## CdZn4O5 [R3m]
r2SCAN+rVV10 results
V/N: 12 Å3/atom

## Ag5Sn [R32], on the lattice of Pd5Sn
PBEsol results
DOS within ~0.2 eV of E_F: 0.235 states/eV per atom
Drude plasma energy ħω_p averaged over directions: 6.340 eV
ħω_p,ab: 6.438 eV
intraband plasma frequency ω_p (E ∥ c): 6.142 eV
mean ρ_0 × λ over crystal directions: 12.87 10⁻¹⁶ Ω m²
in-plane ρλ product: 11.94 10⁻¹⁶ Ω m²

## MgTiRhIn [F-43m]
r²SCAN results
ΔH_f: -0.5 eV/atom

## Be2SSe [P-4m2], uniaxially strained by +1.6% along [110]
r2SCAN0 results
theoretical E_g: 4.4 eV

## HgMg6S6Se [R3m]
DD-r2SCANH+SOC results
theoretical lowest direct bandgap: 2.986 eV

## cubic BAs [F-43m], uniaxially strained by -3% along [001]
LDA results
remark: without LO-TO splitting
highest optical phonon frequency at Γ: 715 cm⁻¹
lab value: unstrained BAs (zinc blende, F-43m): highest zone-centre phonon 698 cm⁻¹ (single crystal, 294 K, Raman spectroscopy)

## Ca2PCl [R-3m]
PET-OMat-S (machine-learned potential) results
frequency of the lowest Γ-point optical mode (negative values denote imaginary frequencies): 79.07 cm⁻¹
average lattice thermal conductivity at 300 K: 2.070 W/m·K
phonon thermal conductivity κ_ph in the plane normal to c at 300 K: 2.452 W/m·K
κ_L,c(300 K): 1.306 W/m·K
Tr(κ_L)/3 at 300 K with zero isotopic mass variance: 2.097 W/m·K

## GeSiO4 [I41md]
GW (G₀W₀@r2SCAN) results
theoretical E_g: 6.1 eV

## SrPbSO6 [P312]
PBEsol results
effective mass of electrons: 0.43 m_0

## GaAlTe2 [P4/mmm]
LDA results
theoretical E_g: 0.0 eV

## PbFe3Ge2 [P-6m2], cell parameters taken from Fe3Sn2Pb
HSE06 results
remark: without LO-TO splitting
highest optical phonon frequency at Γ: 210 cm⁻¹

## Sr3Be3SbAs2H3 [R3]
r2SCAN-L results
effective mass of electrons: 0.54 m_0